First-principles data

Formula & Space group & Case & Theory & Remark & Result & lab value \\
\hline
Cr2TaNbC4 & Imma & Imma order with 62% unlike pairs & r²SCAN & not the ground state & theoretical density 8.579 g/cc; mean nearest-neighbour distance 2.162 Å; a-axis length 6.200 Å; unit-cell parameter b 8.723 Å; lattice constant c 6.097 Å & - \\
ordered Ga0.5Al0.5As & R3m, no. 160 & - & optB88-vdW & - & effective mass of electrons 0.07 m₀ & - \\
MnF2 & I4/mmm & - & GGA-PBEsol & - & volume per atom 11.3 Å3/atom & MnF2 (P42/mnm): volume = 13.10 Å³/atom (diffraction) \\
Pt7Co & I4/mmm & - & r²SCAN & not the ground state & net spin moment 0.00 μB per atom & - \\
MnPd4Pt & C2/m, no. 12 & +1% isotropic strain within the (001) plane & GGA-PBEsol & - & mean density of states in a window of roughly ±0.4 eV centred on EF 1.098 states/eV per atom; largest on-site spin moment 3.922 Bohr magnetons; strain energy Es 3.315 meV/atom; mean in-plane stress (negative in compression) 3.381 GPa & - \\
Ga2InLa6 & P-62m, no. 189 & - & r2SCAN+SOC & - & heat of formation -0.49 eV per atom & - \\
Sr2Mg2SiGe & Ima2 & - & vdW-DF-cx & - & theoretical band gap Eg 0.00 eV & - \\
CsNaO4Os & I-4, no. 82 & - & r²SCAN & - & volume per atom 23.3 Å3/atom & - \\